At the DFT-LDA level, Fe3Au5 [P2/m] shows a mean atomic volume of 14.9 Å^3/atom.
According to GGA-PBEsol, the (001) surface of LaNbO4 [I41/a] (8.8 Å film) has a surface energy of 0.79 J m⁻².
According to DFT-LDA, Mg2Zn2SiGeO8 [No. 8] (remark: doubtful: it includes the strain energy of another functional's geometry) has a ΔE_mix vs. C2/m MgZnGeO4 and C2/m MgZnSiO4 of 0.820 meV/atom.
At the GGA-PBEsol level, a (110) film of ScAg intermetallic (about 10 Å thick, with lanthanum in place of the outermost scandium) shows an average nearest-neighbor distance of 2.911 angstrom, a vertical height h between the lowest and highest atoms of 8.376 angstrom and a first-neighbor distance from a substitutional site to the film's host atoms of 3.050 angstrom.
At the GGA-PBEsol level, rock-salt ZrN shows an a-axis length of 4.555 angstrom, a theoretical density of 7.397 g/cm³, an average nearest-neighbor distance of 2.277 angstrom and a shortest interatomic contact of 2.277 angstrom. Experimentally, ZrN (Fm-3m) has a = 4.56 Å (NaCl type) and a density of 7.32 g/cm³ (cubic, 293 K).
At the LAK level, an AlB2N3(100) slab [No. 44] (slab thickness = 4.1 Å) shows an ionisation energy of 5.72 eV.
According to GGA-PBEsol, Zn2Ni2TiSiO8 [No. 44] has a harmonic average of the effective mass of holes over crystal directions of 1.646 mₑ, a modulus of rigidity (Hill average) of 66.04 GPa, an E_VRH of 178.2 GPa, a max. Γ phonon freq. (computed cell) of 766.6 1/cm, a largest local magnetic moment (spin contribution) of 1.513 μB and a ΔE_mix vs. F-43m Ni4TiSiO8 and F-43m Zn4TiSiO8 of 0.984 meV/atom.
At the r²SCAN level, Si substituting for Ga (site 2 of 2) in GaB2As3 [P3m1] (25% Si) shows an a-axis length of 3.541 angstrom, a c-axis length of 18.11 angstrom, an avg. dopant–NN distance (4 neighbors) of 2.361 angstrom and a per-atom volume change ΔV/V0 of -0.670 %.
At the GGA-PBEsol level, the (0001) face of Fe3Sn intermetallic [No. 194] (slab thickness = 4.3 Å) shows a surface energy of 1.63 J m⁻².
According to RPBE+D3, a (110) film of gallium antimonide GaSb (thickness ≈ 9 Å) has an electron affinity χ of 3.89 eV.
At the r2SCAN+D3(BJ)-ATM level, the (110) surface of TiAgAl2 [P4/mmm] (4.1 Å film) shows a work function Φ of 4.09 eV.
According to GGA-PBEsol, the (110) surface of anatase-type SnO2 [I41/amd] (7.1 Å film) has a surface energy of 1.43 J m⁻².
At the GGA-PBE level, PdNi intermetallic [No. 166] shows a density of electronic states g(E) within roughly 0.4 eV on either side of the Fermi level of 1.504 states/eV per atom, a spin polarization P close to the Fermi level of -62.88 % and a largest local magnetic moment (spin contribution) of 0.843 μB.
At the HSEsol level, neutral In(P) in WZ InP (calculated in a cell of 36 atoms) shows a net spin magnetic moment per cell of 2 μB and a largest local magnetic moment (spin contribution) of 0.319 μB.
At the rev-vdW-DF2 level, a neutral Mo-on-Nb antisite in MoNbSe4 [P-6m2] (24-atom cell) shows an average displacement of first-nearest-neighbor atoms away from the defect site of -0.038 angstrom and a max. displacement of host atoms of 0.062 angstrom.
At the BLYP level, a monoclinic Li2ZrO3(010) slab [No. 15] (slab thickness = 9.1 Å) shows an ionisation energy of 5.12 eV.
At the HSE level, In(Zn) in magnesium zinc fluoride MgZnF4 [No. 65] (substitution level 1/4) (remark: doubtful) shows a net spin magnetic moment per cell of 0.997 μB.
According to GGA-PBE, beta-AlH3 has a mean atomic volume of 11.6 Å^3/atom. As measured, AlH3 (Pnnm) has a volume of 9.52 Å³/atom (293 K, diffraction).
At the HSE06@PBE level, Al substituting for Si (site 1 of 4) in SiO2 [P1] (1 in 8) shows a computed maximum gap around the Fermi energy of 6.397 eV, a computed gap between the highest occupied and lowest unoccupied levels of 0.798 eV, a net spin magnetic moment per cell of 1 μB and a largest local magnetic moment (spin contribution) of 0.167 μB. In experiments on undoped SiO2 (hexagonal, P3121), the band gap is 8.9 eV (direct).
At the GGA-PBEsol level, the (100) surface of ZrNiGe2 [Pmn21] (7.8 Å film) shows a surface energy of 1.42 J m⁻².
According to r²SCAN, the hafnium cobalt nickel silicide HfCoNiSi2 [No. 129] has a computed energy gap of 0.00 eV.
According to BLYP, a neutral O vacancy (site 1 of 5) in K2TaNbO6 [Pm] (30-atom cell, from the pure elements) (remark: doubtful: it includes the strain energy of another functional's geometry) has a formation energy E_f of 5.81 eV.
According to GGA-PBEsol, the (100) surface of PtCoAl [I4mm] (5.5 Å film) has a work function Φ of 4.59 eV.
According to GGA-PBEsol, the (0001) face of titanium silver sulfide Ti3AgS3 [No. 194] (slab thickness = 4.5 Å) has a density of electronic states g(E) within roughly 0.2 eV on either side of the Fermi level of 0.816 states/eV per atom.